Computed values

## Lu6FeV5O24 (space group I-4m2, No. 119)
r²SCAN+U results
bulk modulus: 148 GPa

## delafossite AgInO2
DFT (r2SCAN) results
bulk modulus: 127 GPa

## LiCu2TaS4 (space group P-42m, No. 111)
r²SCAN+rVV10 results
bulk modulus: 28 GPa

## LaAuO2 (space group R-3m)
DFT (r2SCAN) results
bulk modulus: 106 GPa

## Na2TaNbO4 (space group Pmma)
r²SCAN+rVV10 results
bulk modulus: 171 GPa

## Al7As5S3 (space group Pmc2_1, No. 26)
r²SCAN+rVV10 results
bulk modulus: 57 GPa

## GaAlTeO6 (space group P4_2nm, No. 102)
DFT (r2SCAN) results
bulk modulus: 221 GPa

## HgSe (space group C2/c, No. 15)
r²SCAN+rVV10 results
bulk modulus: 23 GPa
experiment: HgSe (zinc blende, F-43m): bulk modulus = 51.6 GPa (high-pressure elastic constant measurement)

## LiMgAl3TiSi2O12 (space group P21)
DFT (r2SCAN) results
bulk modulus: 76 GPa

## TiO2 (space group C2/m, No. 12)
DFT (r2SCAN) results
bulk modulus: 188 GPa
experiment: TiO2 (rutile, P42/mnm): bulk modulus = 211.5 GPa (adiabatic)

## Ti2GaGe2Sb (space group Cmcm, No. 63)
DFT (r2SCAN) results
bulk modulus: 111 GPa

## CaSe (space group R-3m)
DFT (r2SCAN) results
bulk modulus: 51 GPa
experiment: CaSe (Fm-3m): bulk modulus = 51 GPa

## LaIr2Ge2 (space group I4/mmm, No. 139)
DFT (r2SCAN) results
bulk modulus: 143 GPa

## VAsO5 (space group P2_12_12_1, No. 19)
r²SCAN+U results
bulk modulus: 96 GPa

## rutile NbO2 (space group P42/mnm)
DFT (r2SCAN) results
bulk modulus: 254 GPa
experiment: NbO2 (tetragonal, I41/a): bulk modulus = 234.55 GPa (298 K, isothermal, Hill average from single-crystal constants, ultrasonic pulse)

## RbNbTeO6 (space group Ima2)
DFT (r2SCAN) results
bulk modulus: 115 GPa

## Nb4Al4Si4C11 (space group P3m1, No. 156)
DFT (r2SCAN) results
bulk modulus: 229 GPa

## YTh2 (space group P6/mmm, No. 191)
DFT (r2SCAN) results
bulk modulus: 56 GPa

## La2CeYTi2O10 (space group Pm, No. 6)
DFT (r2SCAN) results
bulk modulus: 121 GPa

## MnIn14GeTe8Se16 (space group Cm, No. 8)
r²SCAN+rVV10 results
bulk modulus: 18 GPa

## GePoO4 (space group I4_1/amd, No. 141)
DFT (r2SCAN) results
bulk modulus: 167 GPa

## LuAsO4 (space group Cmcm, No. 63)
DFT (r2SCAN) results
bulk modulus: 76 GPa

## ordered Ca2Ge0.5Si0.5 (space group P4/mmm, No. 123)
DFT (r2SCAN) results
bulk modulus: 39 GPa

## Na2Zn7Sn2As8 (space group P-4m2, No. 115)
r²SCAN+rVV10 results
bulk modulus: 59 GPa